MACE-MPA-0 (machine-learned potential) gives the hcp zinc (0001) surface (20.9-Å-thick slab) a surface energy of 0.32 J/m². As measured, it has a surface energy of 0.575 J/m² (hcp, single crystal, (0001) face, cleavage). MACE-MPA-0 (machine-learned potential) predicts that GaSc2InO6 (R3) has an elastic constant C44 of 70.76 GPa, a highest zone-centre vibration of the computed cell of 617.2 cm⁻¹, an energy of mixing from GaIn3O6 and GaSc3O6 in the R3 structure of 10.66 meV/atom, a Poisson's ratio (Hill average) of 0.309, a longitudinal speed of sound in a polycrystal of 7.109 km/s and a transverse speed of sound in a polycrystal of 3.734 km/s. LDA gives bismuth replacing tellurium (Bi_Te) in Hg2Mg2Se3Te (P3m1, trigonal) (1-in-4 replacement) (remark: doubtful: the moment doesn't fit the electron count, so bands are partly filled on this k-mesh) a net spin moment of the cell of 0.660 μB and a largest spin moment on one atom of 0.337 μB. PET-OMAD-S (machine-learned potential) predicts that tin diselenide (Fd-3m, cubic) has a volume of 26.0 Å³ per atom. In the lab, SnSe2 (P-3m1) shows a volume of 25.64 Å³/atom (diffraction). BLYP predicts that the BiMgK (100) surface (P4/nmm, tetragonal) (12.2-Å-thick slab) has an electron affinity of 2.54 eV. r2SCAN gives an atomically thin sheet of GaTiCl6 (R3, rhombohedral) (2L) a net moment of 0.12 μB per atom. PBEsol predicts that MoHfO5 (Cm, monoclinic) (remark: doubtful: the cells may differ in a second way, such as a distortion that only some of them made, so their differences needn't come from the stated change) has a theoretical band gap of 0.76 eV. LDA gives Pt2NiCu9 (P4/mmm) an energy of formation of -0.06 eV per atom. PBE gives the Co6Ir (100) surface (C2/m, monoclinic) (12.4-Å-thick slab) a work function of 4.32 eV. PBEsol gives Cd2SO (P-4m2, tetragonal) (remark: doubtful: the cell and its end members may not have kept one structure) an energy of mixing from CdO and CdS in the F-43m structure of 54.00 meV/atom. revPBE predicts that RhAl3 (Pm-3m) has a density of states within about 0.4 eV of the Fermi level of 0.304 states/eV per atom. PBEsol predicts that indium replacing zinc (In_Zn) in Al3GaZn2O8 (R-3m, rhombohedral) (1-in-4 replacement) (remark: doubtful) has a net spin moment of the cell of 0.113 μB and a largest spin moment on one atom of 0.031 μB. vdW-DF-cx gives the (010) surface of Zr2PtNi (Amm2) (6.7 Å film) a work function of 3.15 eV. RPBE predicts that a neutral tin-on-silicon antisite (Sn_Si) (next to 4 Si) in Si4GeSn3 (R3m, rhombohedral) (32 atoms/cell) has a density of states within about 0.4 eV of the Fermi level of 0.130 states/eV per atom. PBE+D3 gives a neutral missing carbon atom (v_C) (site 3 of 5) in SnSi4C5 (P3m1, trigonal) (30 atoms/cell) a net spin moment of the cell of 0.000 μB and a largest spin moment on one atom of 0.000 μB. r2SCAN gives a neutral missing silicon atom (v_Si) (site 4 of 4) in TiZrSi4 (Amm2, orthorhombic) (30 atoms/cell) a density of states within about 0.4 eV of the Fermi level of 0.282 states/eV per atom. r²SCAN+SOC gives the ZrTiN2 (110) surface (P4/mmm, tetragonal) (11.0-Å-thick slab) a density of states within about 0.2 eV of the Fermi level of 0.433 states/eV per atom. r2SCAN predicts that AlIn2N3 (Cm, monoclinic) has a lattice constant a of 17.69 Å, a lattice constant b of 3.379 Å and a lattice constant c of 5.513 Å. PBE gives the Ti2HfN3 (110) surface (I4/mmm, tetragonal) (6.5-Å-thick slab) a surface energy of 1.29 J/m². PBEsol predicts that the Si2As2O (010) surface (Cmc2_1, orthorhombic) (9.5-Å-thick slab) has a surface energy of 0.61 J/m². r2SCAN gives the VTiCN (110) surface (P4/mmm, tetragonal) (6.2-Å-thick slab) a work function of 3.51 eV. HSE06@PBE predicts that a (010) slab of cadmium stannate (thickness of about 10 Å, with substitution of the outermost Cd by Mg) has an ionization potential of 7.75 eV. PBE predicts that oxygen replacing nitrogen (O_N) (site 4 of 5) in NbTa4N5 (Amm2, orthorhombic) (x_O = 10%) (remark: doubtful) has a density of states within about 0.4 eV of the Fermi level of 0.147 states/eV per atom. HSE06@PBE predicts that the LiNbO3-type lithium tantalate (11-20) surface (5.1-Å-thick slab) has a theoretical band gap of 5.67 eV. In experiments on bulk LiTaO3 (R3c), the band gap is 4.7 eV. HSE06@PBE gives MoW3O12 (Pmm2, orthorhombic) a theoretical widest gap near the Fermi level of 1.968 eV and a theoretical gap between filled and empty levels of 1.968 eV. PBEsol gives Hf9Si9C16P2 (R3m, rhombohedral) (pair in the far arrangement) (remark: doubtful) a net spin moment of the cell of 0.409 μB, a largest spin moment on one atom of 0.015 μB and an interaction energy of the pair (negative for attraction) of -0.052 eV. PBE+D3(BJ) predicts that BiSbS3 (C2/m, monoclinic) has a lattice constant a of 14.22 Å, a lattice constant b of 3.840 Å, a lattice constant c of 8.804 Å, a density of 5.910 g/cm³, a mean distance to the nearest neighbour of 2.566 Å and a β of the conventional cell of 93.65 °. PET-OMat-S (machine-learned potential) predicts that a neutral Sc vacancy in Sc2ZnS4 (Fd-3m) (28-atom cell, from the pure elements) has a defect formation energy of 8.35 eV. MACE-MPA-0 (machine-learned potential) predicts that the ZrSiC2 (10-10) surface (P6_3mc, hexagonal) (11.7-Å-thick slab) (remark: doubtful: the cells may differ in a second way, such as a distortion that only some of them made, so their differences needn't come from the stated change) has a surface energy of 0.81 J/m². PBE predicts that the ZnCdTe2 (11-20) surface (P3m1, trigonal) (9.0-Å-thick slab) has a surface energy of 0.16 J/m². optB88-vdW gives the (11-20) surface of TaSiC2 (R3m) (9.6 Å film) a density of states within about 0.2 eV of the Fermi level of 0.261 states/eV per atom. PBEsol gives the In2AsSb (11-20) surface (R3m, rhombohedral) (6.7-Å-thick slab) an ionization potential of 4.77 eV.